DFT results

Task: estimate the r2SCAN result for rutile MgF2 (space group P42/mnm, No. 136) ((001) plane strained biaxially by -2%) (remark: without LO-TO splitting).
Answer: highest zone-center phonon frequency 556 cm⁻¹
Measurements on unstrained MgF2 (P42/mnm) find a highest zone-centre phonon of 515 cm⁻¹ (polarized Raman scattering at room temperature).

Q: What does MACE-MPA-0 (machine-learned potential) give for Ca2LiGe3Al4 (space group P-4m2) (remark: without LO-TO splitting)?
A: The highest zone-center phonon frequency is 373 cm⁻¹.